Compound & Symmetry & System & Theory & Remark & Result & lab value \\
\hline
aluminum indium phosphide (Al$_{3}$InP$_{4}$) & P$\bar{4}$3m & - & PBE & - & polycrystalline transverse sound velocity 3.752 km/s; θ$_{D}$ from the mean sound velocity 442.7 K & - \\
PbHfNP & R3m & isolated sheet, 3-layer stack & PBE+D3(BJ) & - & theoretical energy band gap 0.00 eV & - \\
HfSnSeSTe$_{2}$ & - & isolated sheet & PET-OMat-S (machine-learned potential) & - & formation energy -0.62 eV per atom & - \\
NiAl & R-3m & (10-10) surface, 5.5 Å film & PBEsol & - & theoretical energy band gap 0.00 eV & bulk NiAl (CsCl structure, Pm-3m): band gap 0 eV (metallic, no gap) \\
tantalum vanadium carbide (Ta$_{5}$VC$_{6}$) & P$\bar{3}$m1 & point defect $\mathrm{W_{Ta}}$ (site 3 of 3), 6.67% W doping & PBE & - & a 3.135 Å; c 15.24 Å; average distance from the impurity site to the 6 nearest atoms 2.219 Å; change in average atomic volume -0.387 % & - \\
WMoGeSi$_{3}$ (010) surface & Amm2 & thickness t = 9.1 Å & PBE & doubtful: it includes the strain energy of another functional's geometry & surface energy γ 2.05 J m⁻² & - \\
cadmium tin phosphide (CdSnP$_{2}$) & R3m & point defect $\mathrm{In_{Sn}}$, 1 in every 7 substituted & PBE & - & a 4.201 Å; c 20.71 Å; average distance from the impurity site to the 4 nearest atoms 2.628 Å; change in average atomic volume -0.482 % & - \\
silicon carbide (SiC) & P6$_{3}$/mmc & (11$\bar{2}$0) surface plane, thickness t = 5.7 Å & PBE & doubtful: it includes the strain energy of another functional's geometry & surface energy γ 1.38 J m⁻² & SiC (phase not stated): mean surface energy 2.8 J/m² (ceramic) \\
indium(III) antimonide-I & - & - & mBJ & - & theoretical energy band gap 0.39 eV & band gap 0.17 eV (zincblende, 300 K) \\
strontium titanium ruthenium oxide (Sr$_{2}$TiRuO$_{6}$) & P4/mmm & - & r2SCAN & - & net spin moment 0.20 μ_B/atom & - \\
tungsten molybdenum carbide (W$_{5}$Mo$_{2}$C$_{7}$) & Cm & neutral point defect $\mathrm{V_{C}}$ (site 6 of 7), 42 atoms per supercell, pure elements as reference & r²SCAN+D3(BJ) & doubtful: it includes the strain energy of another functional's geometry & defect formation energy 2.53 eV & - \\
Ba$_{2}$CaPbNb$_{4}$O$_{12}$ & Fmmm & neutral point defect $\mathrm{V_{Nb}}$, 40 atoms per supercell, pure elements as reference & PBEsol & - & defect formation energy 1.52 eV & - \\
GeSi11 & P3m1 & As substituting for Ge, 1 in 4 & PBEsol & - & a 3.850 Å; c 18.98 Å; average distance from the impurity site to the 4 nearest atoms 2.425 Å; change in average atomic volume -0.127 % & - \\
Al$_{6}$As$_{2}$PSb$_{3}$ & Cm & - & SCAN & - & conduction-band effective mass 0.14 m_0 & - \\
zinc-blende AlP & F-43m & (110) surface, 9.7 Å film & HSE06 & - & ionization potential (IP) 6.23 eV & - \\
AgAl intermetallic & P$\bar{6}$m2 & (11$\bar{2}$0) surface plane, thickness t = 8.8 Å & revPBE+D3(BJ) & - & WF 3.99 eV & - \\
BiSbBr$_{6}$ & - & isolated sheet & HSEsol & - & theoretical energy band gap 3.22 eV & - \\
Al4PAs3 & Pmm2 & neutral As-on-P antisite, 32-atom cell, from the pure elements & r2SCAN & - & defect formation energy 0.21 eV & - \\
magnesium zinc chloride (Mg$_{3}$ZnCl$_{8}$) & P1 & - & LAK & doubtful & hole effective mass m$_{h}$* harmonically averaged over directions 2.181 m_0 & - \\
Ni3Sn2Sb2 & C2/m & - & PBEsol & doubtful: it includes the strain energy of another functional's geometry & formation energy -0.25 eV per atom & - \\
indium silver gold oxide (In$_{2}$Ag$_{5}$AuO$_{4}$) & Pm & - & PBE & - & formation energy -0.18 eV per atom & - \\
wurtzite InN & P63mc & Cd substituting for In, 12.5% Cd & PBEsol & - & a 3.544 Å; c 5.739 Å; average distance from the impurity site to the 4 nearest atoms 2.220 Å; change in average atomic volume 0.536 % & - \\
MgLa$_{6}$Al intermetallic & P4/mmm & point defect $\mathrm{Pb_{Mg}}$, 1 in every 4 substituted & PBEsol & - & electronic density of states near the Fermi level (within about 0.4 eV) 1.250 states/eV per atom & - \\
orthorhombic perovskite calcium manganate (100) surface & - & thickness t = 10.6 Å & LAK & not the ground state; doubtful: it includes the strain energy of another functional's geometry & surface energy γ 1.30 J m⁻² & - \\
rutile germania (101) surface & - & thickness t = 12.1 Å & r²SCAN+D3(BJ)-ATM & - & surface energy γ 1.95 J m⁻² & - \\
L12 Fe$_{3}$Ga (111) surface & - & thickness t = 6.3 Å & PBE & - & electronic density of states near the Fermi level (within about 0.2 eV) 1.069 states/eV per atom; maximum site-projected spin moment 2.601 μB & - \\
orthorhombic osmium diboride (100) surface & Pmmn & thickness t = 8.7 Å & r2SCAN & - & theoretical energy band gap 0.00 eV & bulk OsB2 (Pmmn): band gap 0 eV (a metal, no gap) \\
calcite-type strontium carbonate & R$\bar{3}$c & point defect $\mathrm{Cd_{Sr}}$, 1 in every 8 substituted & r2SCAN & - & a 5.157 Å; c 18.21 Å; average distance from the impurity site to the 6 nearest atoms 2.351 Å; change in average atomic volume -3.350 % & - \\
Al$_{2}$AsSb & R3m & neutral point defect $\mathrm{Sb_{Al}}$ (next to 3 As and 1 Sb), 28 atoms per supercell, pure elements as reference & revTPSS & doubtful: it includes the strain energy of another functional's geometry & defect formation energy 1.56 eV & - \\
Ta$_{3}$Si$_{2}$Ge$_{4}$ & C2 & - & MACE-MPA-0 (machine-learned potential) & - & formation energy -0.29 eV per atom & - \\
Li2Mg & Cmcm & Pb substituting for Mg, 1 in 12 & PBE+D3(BJ) & doubtful: it includes the strain energy of another functional's geometry & ΔE$_{sub}$ -1.27 eV & - \\
titanium tin sulfide (TiSnS$_{4}$) & Imma & (110) surface plane, thickness t = 5.1 Å & HSE06 & - & ionization potential (IP) 6.67 eV & - \\